Crystal & Symmetry & Method & d(log moment)/d(log volume) & Hydrostatic bulk modulus [GPa] & experimental value \\
\hline
Ti₅NbBi₂ & P4̄m2 & r2SCAN & 1.59 & 115 & - \\
SrIrO₃ & C2/c & r2SCAN & 0.21 & 188 & SrIrO3 (Pnma): bulk modulus 187.1 GPa \\
Mn₂Pd₄GaSb & R3̄m & r2SCAN & 0.30 & 135 & - \\
LuMn₂ & Cmcm & r2SCAN & 0.87 & 58.5 & - \\
Nb₂Mn₃Ge & P6₃/mmc & r2SCAN & 1.76 & 128 & - \\
CoNi9Ga2 & P4/mmm & r2SCAN & 0.71 & 207 & - \\
V₁₂MnSi₃ & Pmmm & r2SCAN & 7.01 & 185 & - \\
Hf₂VSe₆ & C2/m & r²SCAN+rVV10 & -0.12 & 26.6 & - \\
Sr3Fe2TiO9 & P-3m1 & r²SCAN+U & 0.32 & 168 & - \\
CaMn3Ga4O12 & Im-3 & r²SCAN+U & 0.44 & 205 & - \\
NiPt₂ & Immm & r2SCAN & 0.97 & 241 & - \\
Li₄PtGaO₆ & C2 & r2SCAN & 0.02 & 112 & - \\
ScTi₄In₅ & P4/mmm & r2SCAN & 1.89 & 92.8 & - \\
FeCoRuGa & F4̄3m & r2SCAN & 0.54 & 211 & - \\
VPd₆Ga & P4/mmm & r2SCAN & 1.75 & 180 & - \\
Ti₃Pt₂Ga₂ & C2/m & r2SCAN & 0.20 & 156 & - \\
C₁₂H₈Cl₂FeN₄ & P2₁/c & r²SCAN+rVV10 & 0.03 & 12.5 & - \\
MnPd₅Al₂ & I4/mmm & r2SCAN & 0.18 & 160 & - \\
Ni₄InSe₈ & F4̄3m & r2SCAN & 0.81 & 60.7 & - \\
La₅Pd₂Au & I4/mcm & r2SCAN & 2.53 & 48.8 & - \\
NiIr & Pmmn & r2SCAN & 6.70 & 274 & - \\
MnCoRh2 & P4/mmm & r2SCAN & 0.37 & 192 & - \\
Ca2FeSn2 & C2/m & r2SCAN & 0.35 & 50.3 & - \\
CrPt9Ga2 & P4/mmm & r2SCAN & 1.04 & 238 & - \\
V₅S₈ & P312 & r²SCAN+rVV10 & 4.93 & 64.5 & - \\
Mn₂Ni₃IrGa₂ & P4̄m2 & r2SCAN & 0.59 & 179 & - \\
Hf₃MnAl₃Ge₂ & P6̄2m & r2SCAN & 11.6 & 130 & - \\
Cu2PtO5 & C2/c & r2SCAN & -0.02 & 179 & - \\
BaSr6Ca5 & Immm & r2SCAN & 3.37 & 13.2 & - \\
Sc12Co6Ga & Im-3 & r2SCAN & 4.35 & 75.1 & - \\
NbNiRuPt & Pmmm & r2SCAN & 2.39 & 261 & - \\
Sr2ZrIrO6 & P21/c & r2SCAN & 0.15 & 178 & - \\